Calculated properties

Formula  Symmetry  Case  Method  Remark  Result  expt.
WTaN2  #44  -  r2SCAN  -  lattice constant a 2.914 Å; lattice constant b 5.753 Å; lattice constant c 5.020 Å; density 15.50 g/cm³; mean distance to the nearest neighbour 2.198 Å; shortest distance between two atoms 2.196 Å  -
Zn2MgO3  #8  Li incorporated on the Zn sublattice (Li_Zn) (site 1 of 4), 1 in 12  PBEsol  -  lattice constant a 11.73 Å; lattice constant b 3.248 Å; lattice constant c 7.636 Å; mean distance from the doped site to its 4 nearest neighbours 1.982 Å; change in volume per atom -0.822 %  -
AuCuO  Cmme  Zn substituting for Au, 1 in 8  LDA  doubtful  lattice constant a 5.716 Å; lattice constant b 7.124 Å; lattice constant c 4.198 Å; change in volume per atom -2.158 %  -
ordered Mg0.125Cd0.5Zn0.375O  #6  Ga incorporated on the Cd sublattice (Ga_Cd) (site 2 of 4), 25% Ga  r2SCAN  -  lattice constant a 7.998 Å; lattice constant b 3.331 Å; lattice constant c 8.160 Å; mean distance from the doped site to its 4 nearest neighbours 1.914 Å; change in volume per atom -3.168 %  -
HfSiO4  Cmmm  Zr substituting for Hf, 1 in 4  r2SCAN  -  lattice constant a 6.320 Å; lattice constant b 6.514 Å; lattice constant c 2.954 Å; mean distance from the doped site to its 6 nearest neighbours 2.070 Å; change in volume per atom 0.574 %  -
cotunnite-type barium bromide  -  -  r2SCAN  -  lattice constant a 8.316 Å; lattice constant b 4.986 Å; lattice constant c 9.980 Å  a = 8.276, b = 4.956, c = 9.919 Å (diffraction, on the paper's own axes)
ordered MoSSe0.5Te0.5  #156  Sb incorporated on the Se sublattice (Sb_Se), 1 in 4  r2SCAN+D3(BJ)  -  lattice constant a 3.310 Å; lattice constant c 12.91 Å; mean distance from the doped site to its 3 nearest neighbours 2.743 Å; change in volume per atom 0.886 %  -
face-centered cubic aluminum  -  -  r2SCAN  -  lattice constant a 3.990 Å  a = 4.049 Å (fcc, 293 K, 99.996% purity)
chalcopyrite cadmium germanium phosphide  #122  In incorporated on the Cd sublattice (In_Cd), 25% In  r2SCAN  -  lattice constant a 5.793 Å; lattice constant c 10.91 Å; mean distance from the doped site to its 4 nearest neighbours 2.567 Å; change in volume per atom 1.872 %  -
ordered Sr0.5Ca0.5ZrAl4  #160  -  PBEsol  -  lattice constant a 5.439 Å; lattice constant c 27.16 Å  -
theta-alumina  #12  -  PBE  -  lattice constant a 11.93 Å; lattice constant b 2.941 Å; lattice constant c 5.671 Å  a = 11.795, b = 2.91, c = 5.621 Å (powder, diffraction structure refinement, on the paper's own axes)
Cd3SSeTe  #44  -  PBE  -  lattice constant a 4.435 Å; lattice constant b 4.437 Å; lattice constant c 18.66 Å; density 5.207 g/cm³; mean distance to the nearest neighbour 2.675 Å; shortest distance between two atoms 2.608 Å  -
PbSiGe2  R3m  Ga substituting for Pb, 14.3% Ga  PBE  -  lattice constant a 4.180 Å; lattice constant c 21.00 Å; mean distance from the doped site to its 4 nearest neighbours 2.484 Å; change in volume per atom -2.743 %  -
Ga7P5As2  #8  Ge incorporated on the P sublattice (Ge_P) (site 5 of 5), 1 in 15  PBE  -  lattice constant a 6.843 Å; lattice constant b 3.950 Å; lattice constant c 22.67 Å; mean distance from the doped site to its 4 nearest neighbours 2.440 Å; change in volume per atom 0.655 %  -
SnSi2  #12  As incorporated on the Sn sublattice (As_Sn) (next to 1 Si and 3 Sn), 8.33% As  r2SCAN  -  lattice constant a 17.58 Å; lattice constant b 4.089 Å; lattice constant c 8.220 Å; mean distance from the doped site to its 4 nearest neighbours 2.594 Å; change in volume per atom -0.837 %  -
Al4Cu15  #123  Zn incorporated on the Al sublattice (Zn_Al) (site 2 of 2), 25% Zn  r2SCAN  -  lattice constant a 3.614 Å; lattice constant c 17.85 Å; mean distance from the doped site to its 12 nearest neighbours 2.570 Å; change in volume per atom -0.279 %  -
Nb2InScS4Se4  #8  -  PBE+D3(BJ)  -  lattice constant a 11.66 Å; lattice constant b 7.035 Å; lattice constant c 8.691 Å; density 4.959 g/cm³; mean distance to the nearest neighbour 2.506 Å; β of the conventional cell 132.1 °  -
ordered W0.5Mo0.5Se2  -  isolated sheet  PBEsol  -  lattice constant a 3.271 Å; lattice constant b 5.666 Å; mean distance to the nearest neighbour 2.520 Å; height between the outermost atoms 3.340 Å; mean distance from Se to its 3 nearest neighbours 2.521 Å  -
ordered Mg0.5Zn0.5O  #160  under +3% of biaxial strain in the (0001) plane ({111} on the underlying cubic axes)  PBE  -  lattice constant a 3.369 Å; lattice constant c 15.57 Å  -
AlGaNAs  #25  C incorporated on the N sublattice (C_N), 1 in 8  PBE  -  lattice constant a 3.458 Å; lattice constant b 3.670 Å; lattice constant c 5.239 Å; mean distance from the doped site to its 4 nearest neighbours 2.025 Å; change in volume per atom 0.450 %  -
VTiCN  R3m  Sn substituting for Ti, 25% Sn  r2SCAN  -  lattice constant a 2.998 Å; lattice constant c 14.92 Å; mean distance from the doped site to its 6 nearest neighbours 2.179 Å; change in volume per atom 4.264 %  -
ZrCl3  P63/mcm  -  PBE+D3(BJ)  -  lattice constant a 6.307 Å; lattice constant c 5.997 Å  a = 6.383, c = 6.139 Å
ordered Sn0.2Si0.8C  #160  -  r2SCAN  -  lattice constant a 3.175 Å; lattice constant c 39.23 Å  -
MoTe2  P21/m  -  r2SCAN+D3(BJ)  -  lattice constant a 6.327 Å; lattice constant b 3.501 Å; lattice constant c 13.94 Å; β of the conventional cell 92.70 °  a = 6.339, b = 3.466, c = 13.844 Å (1T' monoclinic, X-ray diffraction, on the paper's own axes)